Computed values

At the DD-r²SCANH level, orthorhombic cesium lead bromide in Pnma, orthorhombic (+2% strain along the [001] axis, no transverse cell relaxation) shows a computed E_g of 4.72 eV.
At the HSE06 level, In4Al3N6Sb in R3m, rhombohedral shows a computed E_g of 0.00 eV.
At the DD-r²SCANH+SOC level, Pb2CdS2Se in Imm2, orthorhombic (under +1.5% shear between [001] and [100]) shows a computed E_g of 0.88 eV.
According to LDA, C26H34N4 in P-1 (at 2 GPa) has a computed E_g of 1.43 eV.
At the HISS level, Mg4Sc6HfZr in I4/mmm, tetragonal (biaxial ε_∥ = -2%, (001) plane) shows a computed E_g of 0.00 eV.
According to LDA, PdPtNiGa in P4/nmm, tetragonal has a computed E_g of 0.00 eV.
At the PBEsol level, Sn2PbCdSe4 in Cmmm, orthorhombic shows a computed E_g of 0.00 eV.
At the LDA level, TiAl8 in I4/mmm, tetragonal shows a computed E_g of 0.00 eV.
According to PBEsol, WIr5 in Amm2, orthorhombic (biaxial ε_∥ = +1.2%, (100) plane) has a computed E_g of 0.00 eV.
Measurements on TiSe2 (P-3m1) find a band gap of 0.08 eV (1T, normal state (1x1x1), 300 K, ARPES). According to HSE06+D3(BJ), 1T-titanium diselenide has a computed E_g of 0.00 eV.
At the GW (G₀W₀@r²SCAN) level, Zn5SeTe4 in Cm, monoclinic (uniaxially strained by +3% along [001]) shows a computed E_g of 2.15 eV.
At the HSE06 level, chalcopyrite BeCN2 in I-42d shows a computed E_g of 5.20 eV.
Measurements on unstrained MgTe (β, wurtzite, P63mc) find a band gap of 3.49 eV (direct). According to HSE03, wurtzite magnesium telluride (under +1.8% shear between [1-100] and [11-20]) has a computed E_g of 3.08 eV.
At the DD-PBE0 level, MgLa2GeO6 in R-3, rhombohedral shows a computed E_g of 6.52 eV.
At the SCAN level, TaZrTi2O8 in P422 shows a computed E_g of 0.00 eV.
At the HSE06 level, CuCd2GaS4 in Pmn21, orthorhombic (using the CuCd2GaSe4 cell parameters) shows a computed E_g of 1.54 eV.
At the DD-r²SCANH level, CH3N3O2S in P-1, triclinic (+3% strain along the [001] axis, no transverse cell relaxation) shows a computed E_g of 8.36 eV.
At the HSE06 level, LiBa4Bi3O12 in Im-3m, cubic (uniaxially strained by -2% along [111]) (remark: doubtful: two programs disagree under PBEsol) shows a computed E_g of 2.07 eV.
According to DD-r²SCANH, HfOSe in P4/nmm, tetragonal (biaxial ε_∥ = -2.25%, (110) plane) has a computed E_g of 1.55 eV.
At the r²SCAN+SOC level, Zr3TiC2Sn2 in P3m1 (+3.6% uniaxial strain along [11-20]) shows a computed E_g of 0.00 eV.
At the HSE06 level, Tl4CsH5 in R-3m, rhombohedral shows a computed E_g of 0.00 eV.
According to PBEsol, Sb4Ta2O11 in P-1, triclinic has a computed E_g of 2.59 eV.
At the HSE06 level, MgBe2Zn2S5 in R3m, rhombohedral (R3m atomic arrangement with 20% mixed pairs) shows a computed E_g of 3.94 eV.
According to HSE06, V2Mo3 in R-3m, rhombohedral has a computed E_g of 0.00 eV.